CeCo9Si4 (I4/mcm): theory against experiment

Band gap. Calculations give 0.00 eV with DFT (r2SCAN) and 0.00 eV with DFT-PBEsol. Measurements give 0 eV (a metal, no gap).